Computed values

- tetragonal SiS2 (I-42d): PBEsol on HSE06 bands + spin-orbit coupling basal-plane hole mobility at 300 K 23.29 cm2/V·s, mobility of holes in the c direction at 300 K 22.89 cm2/V·s, hole mobility parallel to the applied stress at 300 K 23.29 cm2/V·s, average hole mobility perpendicular to the stress at 300 K 23.09 cm2/V·s
- wurtzite GaP (P63mc): PBEsol on HSE06 bands + spin-orbit coupling basal-plane hole mobility at 300 K 269.4 cm2/V·s, mobility of holes in the c direction at 300 K 176.5 cm2/V·s, mean in-plane hole mobility at 300 K (plane of strain) 223.0 cm2/V·s, μp normal to the strained plane at 300 K 269.4 cm2/V·s; vs expt.: GaP (F-43m): hole mobility 150 cm²/(V s) (298 K), hole mobility 135 cm²/(V s) (295 K, Hall mobility); GaP (zincblende, F-43m): hole mobility 150 cm²/(V s) (300 K)
- ScGaAlN3 (I4mm): PBEsol on HSE06 bands + spin-orbit coupling basal-plane hole mobility at 300 K 197.7 cm2/V·s, mobility of holes in the c direction at 300 K 80.39 cm2/V·s, hole mobility parallel to the applied stress at 300 K 80.39 cm2/V·s, average hole mobility perpendicular to the stress at 300 K 197.7 cm2/V·s
- GaAl2PAs2 (I-4m2): PBEsol on HSE06 bands + spin-orbit coupling basal-plane hole mobility at 300 K 266.6 cm2/V·s, mobility of holes in the c direction at 300 K 204.6 cm2/V·s, mean in-plane hole mobility at 300 K (plane of strain) 266.6 cm2/V·s, μp normal to the strained plane at 300 K 204.6 cm2/V·s
- ordered Sc0.75In0.25N (I4/mmm): PBEsol on HSE06 bands + spin-orbit coupling basal-plane hole mobility at 300 K 227.1 cm2/V·s, mobility of holes in the c direction at 300 K 1.434 cm2/V·s, hole mobility parallel to the applied stress at 300 K 1.434 cm2/V·s, average hole mobility perpendicular to the stress at 300 K 227.1 cm2/V·s
- BeZnS2 (P-4m2): PBEsol on HSE06 bands + spin-orbit coupling (remark: doubtful) basal-plane hole mobility at 300 K 77.58 cm2/V·s, mobility of holes in the c direction at 300 K 79.19 cm2/V·s, mean in-plane hole mobility at 300 K (plane of strain) 77.58 cm2/V·s, μp normal to the strained plane at 300 K 79.19 cm2/V·s
- As2SSe2 (R-3m): PBEsol on HSE06 bands + spin-orbit coupling basal-plane hole mobility at 300 K 122.1 cm2/V·s, mobility of holes in the c direction at 300 K 108.3 cm2/V·s, mean in-plane hole mobility at 300 K (plane of strain) 122.1 cm2/V·s, μp normal to the strained plane at 300 K 108.3 cm2/V·s
- AgAlSe2 (P3m1): PBEsol on HSE06 bands + spin-orbit coupling basal-plane hole mobility at 300 K 19.38 cm2/V·s, mobility of holes in the c direction at 300 K 10.61 cm2/V·s, mean in-plane hole mobility at 300 K (plane of strain) 19.38 cm2/V·s, μp normal to the strained plane at 300 K 10.61 cm2/V·s
- ordered ZnGe0.5Si0.5N2 (I-42m): PBEsol on HSE06 bands + spin-orbit coupling basal-plane hole mobility at 300 K 46.78 cm2/V·s, mobility of holes in the c direction at 300 K 1.129 cm2/V·s, hole mobility parallel to the applied stress at 300 K 1.129 cm2/V·s, average hole mobility perpendicular to the stress at 300 K 46.78 cm2/V·s
- h-BN (P63/mmc): PBEsol on HSE06 bands + spin-orbit coupling basal-plane hole mobility at 300 K 116.1 cm2/V·s, mobility of holes in the c direction at 300 K 23.74 cm2/V·s, hole mobility parallel to the applied stress at 300 K 116.1 cm2/V·s, average hole mobility perpendicular to the stress at 300 K 69.90 cm2/V·s; vs expt.: hole mobility 20 cm²/(V s) (hexagonal (h-BN))
- CuPt-ordered Ga0.5Al0.5As: PBEsol on HSE06 bands + spin-orbit coupling (remark: doubtful) basal-plane hole mobility at 300 K 258.4 cm2/V·s, mobility of holes in the c direction at 300 K 227.7 cm2/V·s, mean in-plane hole mobility at 300 K (plane of strain) 258.4 cm2/V·s, μp normal to the strained plane at 300 K 227.7 cm2/V·s